At the DD-r2SCANH level, BaMgS2O8 (P-3m1) shows a theoretical electronic band gap of 10.08 eV.
At the hybrid DFT (HSE06) level, Sc6InGa2S3 (C2/m) shows a theoretical electronic band gap of 0.00 eV.
According to rigid-ion Morse (force field), Ba₈Si₃GeO₁₆ (Pm) has a highest Γ-point phonon frequency of the simulation cell of 906.2 1/cm and a mixing energy relative to Ba₂SiO₄ and Ba₂GeO₄ in the Pnma structure of 1.636 meV atom⁻¹.
In experiments on unstrained GaTe (monoclinic layered, C2/m), the highest zone-centre phonon is 280 cm⁻¹ (300 K, Raman spectroscopy). At the PET-OMat-S (machine-learned potential) level, rock-salt GaTe (-3% uniaxial deformation along [111]) (remark: without LO-TO splitting) shows a highest phonon wavenumber at q = 0 (without LO–TO splitting) of 81 1/cm.
According to HSE12, intermetallic InCu₂Sn₄ (R3̄m) (under biaxial strain of -2% in the (112̄0) plane) has a cell volume per atom of 22.7 Å³ per atom.
According to PET-OMat-S (machine-learned potential), Li2ScMnSe4 (P2/m) has a ΔE_f of -1.16 eV per atom.
According to DFT (r2SCAN), the magnesium mercury zinc telluride Mg₂Hg₃Zn₃Te₈ (P3m1) has a density of 5.970 g/cm^3, an average nearest-neighbor distance of 2.738 Å, a lattice parameter a of 4.496 Å, a c-axis length of 29.67 Å and an average of the 4 shortest interatomic distances from the Te site of 2.764 Å.
According to DFT (PBEsol), InTlCl₂F₄ (C2/m) has a lowest optical phonon frequency at Γ (imaginary shown as negative) of 44.64 1/cm.
At the PBEsol+DMFT level, L12 Ir₃Nb (+1% uniaxial deformation along [111]) shows a largest screened d-shell local moment in the paramagnetic phase of 0.035 μB, a maximum short-time (τ = 0) d-shell moment of 1.692 μB and a quasiparticle mass enhancement of 1.011.
At the DFT (PBEsol) level, ordered LiBr₀.₂₅Cl₀.₇₅ (Amm2) (remark: without LO-TO splitting) shows a highest phonon wavenumber at q = 0 (without LO–TO splitting) of 399 1/cm.
At the hybrid DFT (HSE06) level, HfAg5 (P4/mmm) shows a ΔE_f of 0.07 eV per atom.
At the r2SCAN+rVV10 level, Ge₉C (R3m) (+1.6% uniaxial deformation along [0001]) shows a cell volume per atom of 20.7 Å³ per atom.
According to vdW-DF3-opt2, Sr₂SCl₂ (P3̄m1) has a cell volume per atom of 28.2 Å³ per atom.
At the PET-OMat-S (machine-learned potential) level, wurtzite AlP (P63mc) (-1.6% biaxial strain in the (0001) plane) shows an E_strain of 6.552 meV atom⁻¹ and a mean in-plane stress σ_∥ (positive = tensile) of -3.183 GPa.
At the optB88-vdW level, La2Rh (R-3m) shows a cell volume per atom of 32.5 Å³ per atom.
According to DFT (r2SCAN), ScMgNO (P4/mmm) (-2.4% uniaxial deformation along [001]) has an avg. transverse strain ε_T of 0.588 %.